| Crystal | Symmetry | Method | Average volume per atom [Å3/atom] | experiment |
|---|---|---|---|---|
| Ni4AuCuSn2 | Amm2 | PET-OMat-S (machine-learned potential) | 14.2 | - |
| Ga5BN4P2 | P3m1, no. 156 | optB88-vdW | 13.3 | - |
| silver orthothiophosphate | Pmn21, no. 31 | DFT-PBEsol | 20.6 | volume 21.32 Å³/atom (diffraction) |
| YNi2Si2 | I4/mmm, no. 139 | DFT-PBEsol | 14.6 | volume 14.97 Å³/atom (diffraction) |